Computed values

crystal  symmetry  case  theory  result  measured
B2 CoAl  -  +1.6% equibiaxial strain in (001)  GGA-PBEsol  in-plane ρλ product 15.35 10⁻¹⁶ Ω m²; (ρλ)_c 19.55 10⁻¹⁶ Ω m²; E(ε) − E(0) 6.093 meV/atom; direction-averaged in-plane stress σip (positive for tension) 5.303 GPa  -
rock-salt TiC  #225  +1.2% equibiaxial strain in (001)  GGA-PBEsol  cell volume per atom 10.1 Å³/atom  unstrained TiC (Fm-3m): volume 10.13 Å³/atom (diffraction)
cubic ZnTe  -  -1.5% equibiaxial strain in (110)  GGA-PBE  hole effective mass mh* harmonically averaged over directions 0.207 mₑ  unstrained ZnTe (zincblende, F-43m): hole mass 0.65 m_e (300 K)
tetragonal Lu2VPO8  #119  -  GGA-PBEsol  polycrystalline longitudinal sound velocity 6.021 km s⁻¹; S-wave velocity of the polycrystalline material 3.107 km s⁻¹; Debye characteristic temperature from elastic data 451.0 K  -
Ru2PtNi  P-6m2  -  GGA-PBEsol  heat of formation 0.16 eV atom⁻¹  -
PtAu  P4/mmm  -  GGA-PBE  B0 194 GPa  -
rutile SnO2  -  -1% equibiaxial strain in (001)  rigid-ion Morse (force field)  E(ε) − E(0) 3.070 meV/atom; direction-averaged in-plane stress σip (positive for tension) -4.186 GPa  -
α-B  -  at 10 gigapascals  GGA-PBEsol  cell volume per atom 6.8 Å³/atom  B (R-3m) at ambient pressure: volume 7.32 Å³/atom (diffraction)